| Crystal | Symmetry | Case | Functional | Remark | Result | experiment |
|---|---|---|---|---|---|---|
| monoclinic SO₃ | P2₁/c, no. 14 | (001) biaxial strain, ε = +2.25% | rVV10 | - | E_strain 1.861 meV atom⁻¹; average in-plane normal stress (+ tensile, − compressive) 0.946 GPa | - |
| hexagonal intermetallic HfTa₂ | P6̄2m, no. 189 | - | DFT-LDA | - | electronic DOS in a window of about ±0.2 eV centered on the Fermi energy 1.471 states/eV per atom | - |
| tetragonal intermetallic Hf₂ZnCu | P4/mmm, no. 123 | - | WC | - | mean atomic volume 16.9 Å^3/atom | - |
| tetragonal GaMoO₄F | P4/nmm, no. 129 | 8 GPa | SevenNet-0 (machine-learned potential) | - | mean atomic volume 12.7 Å^3/atom | - |
| monoclinic zirconium tungsten vanadium nitride (ZrWVN₂) | Cc, no. 9 | - | MACE-MPA-0 (machine-learned potential) | - | mean atomic volume 11.9 Å^3/atom | - |
| rhombohedral CsKScInCl₆ | R3, no. 146 | - | r²SCAN+D3(BJ) | - | calculated minimum direct band gap 3.024 eV | - |
| orthorhombic intermetallic WMoCuPt | Pmmm, no. 47 | - | DFT (PBEsol) | - | bulk modulus B 272 GPa | - |
| monoclinic rhodium silver telluride (RhAgTe₄) | P2/m, no. 10 | - | MS1 | - | electronic DOS in a window of about ±0.4 eV centered on the Fermi energy 0.343 states/eV per atom | - |
| MgAl2O4 | Cmcm | +2.25% uniaxial strain along [100] | DFT (PBEsol) | without LO-TO splitting | maximum zone-center phonon frequency (no LO-TO splitting) 786 1/cm | unstrained MgAl2O4 (cubic spinel, Fd-3m): highest zone-centre phonon = 768 cm⁻¹ (single crystal, confocal Raman) |
| tetragonal hafnium titanium tantalum germanide (HfTi₃Ta₄Ge₄) | I4mm, no. 107 | - | r²SCAN+SOC | - | mean atomic volume 17.3 Å^3/atom | - |
| WMoTaC3 | P-6 | - | PET-OMat-S (machine-learned potential) | - | lowest optical phonon frequency at Γ (imaginary shown as negative) 154.6 1/cm | - |
| Ni2AgZn | P4/mmm | - | r²SCAN+rVV10 | - | mean atomic volume 12.5 Å^3/atom | - |
| rhombohedral Ra₂AsI | R3̄m, no. 166 | -3% [112̄0] uniaxial strain | DFT (PBEsol) | doubtful | static k value 13.7 | - |
| orthorhombic PtPbSeTe | Pmn2₁, no. 31 | - | optB88-vdW | without LO-TO splitting | maximum zone-center phonon frequency (no LO-TO splitting) 207 1/cm | - |
| trigonal lead ruthenium oxide (PbRu₂O₆) | P3̄1m, no. 162 | - | SevenNet-l3i5 (machine-learned potential) | - | mean atomic volume 14.0 Å^3/atom | - |
| Fe3Ni5 | P2/m | - | HISS | doubtful: it relaxed to a cell whose proportions differ from the given one's by over 8% | electronic DOS in a window of about ±0.4 eV centered on the Fermi energy 0.255 states/eV per atom; DOS spin polarization near EF -17.63 %; maximum local spin moment 3.432 Bohr magnetons | - |